## (111) TiP2O7 surface (Pc)
r²SCAN+rVV10 results
remark: may be polar
surface energy: 0.98 J/m²

## CoZn3 (I4/mmm)
DFT (r2SCAN) results
bulk modulus: 131 GPa

## Cs3TlCu4Ge4Se12 (P4cc), temperature: 300
Boltzmann equation in PET-MAD, on a structure that the potential relaxed and DFT didn't results
mean lattice thermal conductivity at 300 K by the Boltzmann equation in a learned potential: 0.32 W/(m K)
lattice thermal conductivity in its best direction at 300 K by the Boltzmann equation in a learned potential: 0.58 W/(m K)
lattice thermal conductivity in its worst direction at 300 K by the Boltzmann equation in a learned potential: 0.19 W/(m K)
ratio of the best direction's lattice thermal conductivity to the worst's at 300 K by the Boltzmann equation in a learned potential: 3.13
mean lattice thermal conductivity with one isotope of each element at 300 K by the Boltzmann equation in a learned potential: 0.32 W/(m K)
mean width of the phonons, as a share of their frequency, at 300 K by the Boltzmann equation in a learned potential: 7.58 %

## HfTiN2 (R-3m)
DFT (r2SCAN) results
bulk modulus: 274 GPa

## Mg4Ti2O3N3 (P-3m1)
r²SCAN, for the best-conducting or the mean polarisation results
photon energy at which transitions between bands give an ε2 of 1 for the best-conducting or the mean polarisation: 0.89 eV

## MgIn2P12N22 (Pm)
DFT (r2SCAN) results
shear modulus: 43 GPa
Young's modulus: 111 GPa

## ZnIn22SnO32 (P-42m)
r²SCAN+rVV10 results
net moment: 0.00 μB per atom

## (100) NaFe2Rh3O8 surface (P4332)
r²SCAN+U results
work function: 4.59 eV

## post-perovskite Fe2O3 (Cmcm), wavelength: 193
HSE06 with independent particles results
absorption coefficient at 193 nm on HSE06's bands: 98.38 per μm
electronic permittivity by independent particles on HSE06's bands: 5.88
observed: Fe2O3 (R-3c): electronic permittivity = 6.7 (single crystal, along c, infrared reflectivity)

## κ-Ga2O3 (Pna21)
DFT (PBEsol) results
density: 6.09 g/cm³
energy above competing phases: 12 meV/atom
observed: Ga2O3 (alpha, R-3c): density = 6.44 g/cm³

## Ba4SrO4 (I4/m)
DFT (r2SCAN) results
width of the clear window above the lowest plasmon: 0.00 eV
width of the hyperbolic range of photon energy: 0.14 eV
chroma C*: 9
lightness L*: 43
redness a*: -8
yellowness b*: 5

## K8ScS4 (F-43m)
r²SCAN+rVV10 results
remark: the magnetic order is undecided
largest atomic moment: 0.02 μB
magnetisation: 0.02 T
size of the spin polarisation at Fermi level: 55 %

## Sc3CdN (Pm-3m), (310) surface
DFT (r2SCAN) results
surface energy: 1.79 J/m²

## CuN3 (I41/amd)
an optimally tuned hybrid (PBE-based) results
tuned share of exact exchange at short range: 28.0 %
spread of the Wannier function that it's tuned on: 1.34 Å²

## Bi2WO6 (Aea2)
hybrid DFT (HSE06) results
electronic permittivity: 5.18
lowest optical vibration at Γ: 50 cm⁻¹
highest vibration at Γ, with the longitudinal shift: 1007 cm⁻¹

## BiCu2O4 (P2/m)
r²SCAN+U results
density: 6.74 g/cm³
energy above competing phases: 223 meV/atom